{"compound": "cubic La2CdTiO6", "space_group": "Fm-3m, #225", "method": "PBE", "remark": "doubtful: it includes the strain energy of another functional's geometry", "formation energy from the elements [eV/atom]": -2.64}
{"compound": "trigonal CdAl2HfO6", "space_group": "P-3m1, #164", "system": "under biaxial strain of +3% in the (0001) plane", "method": "PBEsol", "computed energy gap [eV]": 1.66}
{"compound": "trigonal ZrSi4C5", "space_group": "P3m1, #156", "method": "PBEsol", "harmonic mean of the directional hole effective masses [m_0]": 0.416}
{"compound": "trigonal BAlAsBi", "space_group": "P3m1, #156", "method": "PBE+D4", "remark": "without LO-TO splitting", "highest-frequency Γ mode without LO–TO splitting [1/cm]": 589}
{"compound": "PbSi11", "space_group": "Cm", "method": "PET-MAD-S 1.6 (machine-learned potential)", "remark": "without LO-TO splitting", "highest-frequency Γ mode without LO–TO splitting [1/cm]": 506}
{"compound": "rhombohedral NaBiS2", "space_group": "R-3m, #166", "measured": "NaBiS2 (alloy, Fm-3m): band gap = 1.4 eV (nanostructure, optical absorption)", "method": "GW (G0W0 from PBE)", "computed minimum vertical band gap [eV]": 2.288}
{"compound": "orthorhombic PbSi3C2Ge2", "space_group": "Cmm2, #35", "method": "r2SCAN", "V/N [Å³/atom]": 16.9}
{"compound": "tetragonal Cu2PbGeS4", "space_group": "I-4, #82", "system": "under biaxial strain of -2.4% in the (001) plane", "method": "r2SCAN", "remark": "without LO-TO splitting", "highest-frequency Γ mode without LO–TO splitting [1/cm]": 351}
{"compound": "monoclinic Mo3Mn3IrPd", "space_group": "Pm, #6", "method": "LDA", "average Pd-site bond length (12 nearest neighbors) [angstrom]": 2.675}
{"compound": "Cr3Si", "space_group": "Pm-3n", "measured": "formation enthalpy = -30 kcal/mol, or -0.325 eV/atom (298 K)", "method": "PET-OMat-S (machine-learned potential)", "formation energy from the elements [eV/atom]": -0.34}
{"compound": "monoclinic RuNi3GeSi3", "space_group": "Pm, #6", "method": "PBE", "formation energy from the elements [eV/atom]": -0.48}
{"compound": "Ga2AlN3", "space_group": "Cm", "method": "PBEsol+D3(BJ)", "remark": "doubtful: it includes the strain energy of another functional's geometry", "formation energy from the elements [eV/atom]": -0.88}